* cubic PtSi2 in Fm-3m: SCAN calculated band-gap energy 0.00 eV
* Ta3B2 in P4/mbm, In substituting for Ta (12-fold site), 1 in 18: r²SCAN+rVV10 substitution energy 2.41 eV
* 2H-tungsten(IV) telluride in P6_3/mmc, Zn_W defect, 1 out of 8: r²SCAN+rVV10 lattice parameter along the a axis 3.569 Å, c 14.21 Å, avg. dopant–NN distance (6 neighbors) 2.815 Å, lattice volume change on a per-atom basis 1.779 %
* orthorhombic GaAl2Zn2AuY3 in Amm2: DFT-LDA (remark: doubtful: it includes the strain energy of another functional's geometry) heat of formation -0.64 eV per atom
* Ba2NiF6 in P-3m1: r2SCAN meta-GGA V/N 14.3 A^3/atom
* monoclinic Cs5Br3I2 in C2/m: vdW-DF2 calculated largest gap near EF 3.484 eV, calculated occupied-unoccupied gap 3.484 eV
* monoclinic Zn3CdO4 in P2_1, As_O defect (site 1 of 4), 1 out of 16: HSE06 hybrid DFT (remark: doubtful: it includes the strain energy of another functional's geometry) substitution energy 5.41 eV
* tetragonal disilicon carbide in I4_1/amd, (110) surface, 8.0 Å thin film: BLYP (remark: doubtful: it includes the strain energy of another functional's geometry) surface energy 1.57 J m-2
* tetragonal SnGaMg5 in P4/mmm, neutral Ga_Sn defect, cell size N_atoms = 28: HSE06 hybrid DFT density of states within about 0.4 eV of the Fermi energy 0.253 states/eV per atom
* rhombohedral AuRb2Cl in R-3m: DFT (PBEsol) wavenumber of the lowest-lying optical phonon at the Brillouin zone centre (negative if imaginary) 52.11 cm-1
* LaPdSn in Pnma: r2SCAN meta-GGA density ρ 8.198 g/cc, nearest-neighbor distance averaged over all atoms 2.897 Å, lattice parameter along the a axis 7.704 Å, lattice parameter b 4.782 Å, c 8.006 Å, mean interatomic distance between tin and its 4 nearest neighbouring atoms 2.813 Å; vs expt.: a = 7.638, b = 4.735, c = 7.994 Å (single crystal, single-crystal X-ray diffraction, on the paper's own axes)
* orthorhombic CoAuK2O4 in Amm2: HSE06 hybrid DFT lattice parameter along the a axis 5.716 Å, lattice parameter b 4.437 Å, c 11.85 Å, density ρ 4.397 g/cc, nearest-neighbor distance averaged over all atoms 2.058 Å, smallest interatomic separation 1.820 Å